* TiTa2B4 (Immm): PET-OMAD-S (machine-learned potential) bulk modulus 255 GPa
* YScIn2N4 (P4/mmm), +2.4% biaxial strain in the (001) plane: r2SCAN meta-GGA (remark: doubtful: the gap is so narrow that the bands may be crossed or inverted) calculated smallest direct gap 0.192 eV
* Zn$_2$HgCd$_3$Te$_6$ (P3m1): LC-ωPBE calculated band gap 5.66 eV
* Al$_3$NiPtIr (P4mm): HSE06 hybrid DFT density of states within about 0.2 eV of the Fermi level 0.209 states/eV per atom
* AlGaS$_2$Se (Cm), under biaxial strain of -0.5% in the (100) plane: rVV10 (remark: without LO-TO splitting) top optical phonon 474 cm⁻¹
* BiTi$_2$ (I4/mmm): PET-MAD-S 1.6 (machine-learned potential) energy of formation -0.21 eV per atom
* PdFe$_2$NbTi$_2$ (I4/mmm): GAM energy of formation -0.05 eV per atom
* HgZn4Se4Te (Imm2): Stillinger-Weber (force field) volume 25.0 Å³ per atom
* Ca3GeN3 (R-3): PET-MAD-S 1.6 (machine-learned potential) shear modulus (Hill average) 58.84 GPa, Young's modulus (Hill average) 143.1 GPa, elastic constant C11 164.8 GPa, elastic constant C12 40.30 GPa, elastic constant C13 48.65 GPa, elastic constant C33 150.2 GPa
* half-Heusler ZrCoSb (F-43m): r2SCAN meta-GGA mean lattice thermal conductivity at 300 K 25.97 W/(m K), mean lattice thermal conductivity at 300 K with a single isotope of each element 27.48 W/(m K) [experimental value: thermal conductivity = 15 W/(m K) (300 K)]
* PbCuF$_6$ (R$\bar{3}$): DFT (PBEsol) elastic constant C13 16.19 GPa, elastic constant C33 61.13 GPa, elastic constant C44 17.05 GPa, largest spin moment on one atom 0.779 μB, Poisson's ratio (Hill average) 0.165, longitudinal speed of sound in a polycrystal 2.516 km/s
* AlB2-type magnesium diboride (P6/mmm), [11$\bar{2}$0] axis strained uniaxially by +3%: PET-OMAD-S (machine-learned potential) energy relative to the unstrained cell 11.18 meV/atom, uniaxial stress, positive in tension 12.28 GPa
* Cu$_3$Ba$_2$O$_5$ (Cmmm): r2SCAN meta-GGA energy of formation -1.59 eV per atom
* ordered W$_{0.75}$Mo$_{0.25}$S$_{0.75}$Se$_{1.25}$ (P3m1), pressure: 3 GPa: GFN1-xTB (tight binding) (remark: without LO-TO splitting) top optical phonon 426 cm⁻¹
* W$_3$Ta (Immm), under biaxial strain of -2% in the (001) plane: r2SCAN+SOC volume 16.0 Å³ per atom
* PdZr$_2$Sb$_3$ (P$\bar{4}$m2): AM05 energy of formation -0.65 eV per atom
* Ru$_2$WNbTa$_2$ (Cmmm), pressure: 20 GPa: r2SCAN meta-GGA lattice constant a 4.371 Å, lattice constant b 13.25 Å, lattice constant c 3.116 Å, density 15.48 g/cm³, mean distance to the nearest neighbour 2.682 Å, shortest distance from Ta to its first shell of neighbours 2.681 Å
* Cu$_2$CdO$_3$ (Pmmn): optB88-vdW energy of formation -0.91 eV per atom
* ordered Ga$_{0.6}$Al$_{0.4}$P$_{0.4}$Sb$_{0.6}$ (R3m), +4.5% [11$\bar{2}$0]/[1$\bar{1}$00] shear strain: DFT (PBEsol) lowest optical phonon at the zone centre (negative if imaginary) 34.14 cm⁻¹
* ordered Au$_2$AgZn$_{0.5}$Cd$_{0.5}$ (I4/mmm): DFT (PBEsol) volume 16.8 Å³ per atom
* ordered Hg$_{0.75}$Zn$_{0.25}$Se$_{0.25}$Te$_{0.75}$ (Pm): BEEF-vdW energy of formation -0.15 eV per atom
* AuAgIn3Sn (Pmm2): PET-MAD-S 1.6 (machine-learned potential) shear modulus (Hill average) 12.22 GPa, Young's modulus (Hill average) 34.21 GPa, Poisson's ratio (Hill average) 0.399, longitudinal speed of sound in a polycrystal 2.886 km/s, transverse speed of sound in a polycrystal 1.181 km/s, elastic Debye temperature 137.5 K
* MoNb$_5$C$_3$N$_3$ (P3m1): PET-OMAD-S (machine-learned potential) elastic constant C44 150.8 GPa, Poisson's ratio (Hill average) 0.271, longitudinal speed of sound in a polycrystal 7.880 km/s, transverse speed of sound in a polycrystal 4.420 km/s, elastic Debye temperature 668.0 K
* SrAg6F8 (R-3), +3% uniaxial strain along [1-100]: DFT (PBEsol) (remark: without LO-TO splitting) top optical phonon 357 cm⁻¹
* SrBaNCl (R3m): DD-PBE0 calculated smallest direct gap 2.867 eV
* LiLa2NbO6 (P21/c), +4.5% shear strain between [001] and [010]: HSE06 hybrid DFT (remark: without LO-TO splitting) top optical phonon 734 cm⁻¹
* TaCaP$_2$ (R$\bar{3}$m): r2SCAN+SOC energy of formation -1.06 eV per atom
* GeC (R3m), on the lattice of SiC: DFT (PBEsol) static permittivity 10.0
* ZrSrBaS$_4$ (P2$_1$/m), keeping the BaSrTiS$_4$ lattice: DFT (PBEsol) lowest optical phonon at the zone centre (negative if imaginary) -68.36 cm⁻¹, mean electronic relative permittivity 5.720, long-wavelength refractive index (mean over directions) 2.392
* β-tellurium(VI) oxide: r2SCAN meta-GGA calculated band gap 1.96 eV [experimental value: band gap = 3.1 eV (reanalysis of a published diffuse reflectance spectrum)]
* Mg3SnS4 (P4/mmm), +3.6% shear strain between [100] and [001]: HSE06 hybrid DFT density of states within about 0.2 eV of the Fermi level 0.013 states/eV per atom, energy relative to the unstrained cell 2.983 meV/atom, shear stress 1.350 GPa
* Fe$_4$VMg (F$\bar{4}$3m): DFT (PBEsol) (remark: doubtful) density of states within about 0.2 eV of the Fermi level 0.801 states/eV per atom, spin polarisation near the Fermi level -3.29 %, shear modulus (Hill average) 94.86 GPa, Young's modulus (Hill average) 238.2 GPa, elastic constant C11 265.1 GPa, elastic constant C12 110.8 GPa